DFT results

compound	space group	case	experiment	method	remark	result
EuH$_2$	Pnma, #62	(010) surface, 5.4 Å film	-	PBEsol+U+SOC	-	largest on-site spin moment 6.716 Bohr magnetons; maximum magnitude of the site-projected orbital moment 0.044 Bohr magnetons
MgVO3	Cmcm	-	-	MS1	-	largest on-site spin moment 1.020 Bohr magnetons
Sr$_4$In$_8$O$_{15}$N	Pm, #6	-	-	MS-B86bl	-	largest on-site spin moment 0.546 Bohr magnetons
MnAsS$_4$	C2/m, #12	-	-	HSE	-	largest on-site spin moment 3.202 Bohr magnetons
TiMn$_2$S$_6$	C2/m, #12	two-dimensional crystal, 1 layer	-	r2SCAN+rVV10	-	largest on-site spin moment 3.061 Bohr magnetons
scheelite-type LuVO4	I41/a	C substituting for O, 1 in 16	-	B1WC	doubtful: differences from other cells or methods may come from unequal k-meshes, smearings or other settings	largest on-site spin moment 0.700 Bohr magnetons
ordered InP$_{0.5}$As$_{0.5}$	P3m1, #156	neutral P vacancy, 36-atom cell	-	HSE03	-	largest on-site spin moment 0.051 Bohr magnetons
AgCuF3	Pnma	(100) surface, 5.5 Å film	-	GGA-PBEsol	doubtful	largest on-site spin moment 0.000 Bohr magnetons
CaMnF$_6$	Fm$\bar{3}$m, #225	(001) surface, 12.1 Å film	-	MS-B86bl	-	largest on-site spin moment 2.706 Bohr magnetons
R-phase BiFeO$_3$	-	-	ordered moment 3.8 μB (for Fe, approximate)	rSCAN	-	largest on-site spin moment 3.949 Bohr magnetons
Na$_2$CoSnO$_4$	P2/m, #10	-	-	r²SCAN	-	largest on-site spin moment 2.633 Bohr magnetons
MnIn$_2$HfO$_6$	R3, #146	-	-	r²SCAN	-	largest on-site spin moment 4.534 Bohr magnetons
K$_4$FeOsRu$_2$O$_{12}$	R3m, #160	-	-	GAM	-	largest on-site spin moment 3.816 Bohr magnetons
MnBi$_2$Te$_4$	P$\bar{1}$, #2	-	MnBi2Te4 (R-3m): ordered moment 4.04 μB (for Mn, 10 K, neutron powder diffraction)	r2SCAN+rVV10	not the ground state	largest on-site spin moment 4.553 Bohr magnetons
BaNb$_2$O$_6$	Pbam, #55	Pb atom occupying a Nb lattice site, 25% Pb	-	r²SCAN	-	largest on-site spin moment 0.289 Bohr magnetons
AgMnSe$_2$	P$\bar{3}$m1, #164	-	-	HSE12	-	largest on-site spin moment 4.420 Bohr magnetons
Na$_2$MnSnSe$_4$	I$\bar{4}$, #82	-	-	r²SCAN	-	largest on-site spin moment 4.404 Bohr magnetons
K$_2$NaCrH$_6$	Fm$\bar{3}$m, #225	neutral Cr self-interstitial, 30-atom cell	-	HSE	-	largest on-site spin moment 4.108 Bohr magnetons
wolframite-type NiMoO$_4$	P2/c, #13	-	NiMoO4 (C2/m): ordered moment 1.62 μB (for Ni, 1.5 K, neutron powder diffraction)	r2SCAN+rVV10	not the ground state	largest on-site spin moment 1.649 Bohr magnetons
LaCrS$_3$	Pnma, #62	(001) surface, 13.0 Å film	-	HISS	-	largest on-site spin moment 3.043 Bohr magnetons
AsOF	Cc, #9	Ge atom occupying an As lattice site, 1 in 12	-	r2SCAN+rVV10	doubtful: differences from other cells or methods may come from unequal k-meshes, smearings or other settings	largest on-site spin moment 0.170 Bohr magnetons
MgMnCr$_4$Se$_8$	I$\bar{4}$m2, #119	-	-	PBEsol+U	-	largest on-site spin moment 4.462 Bohr magnetons
TiTa$_2$Te$_4$	C2/m, #12	(110) surface, 10.4 Å film	-	HSE	-	largest on-site spin moment 1.371 Bohr magnetons
KCrS$_2$	P$\bar{3}$m1, #164	-	KCrS2 (R-3m): ordered moment 3.04 μB (powder, for Cr, neutron diffraction)	WC+U	-	largest on-site spin moment 2.960 Bohr magnetons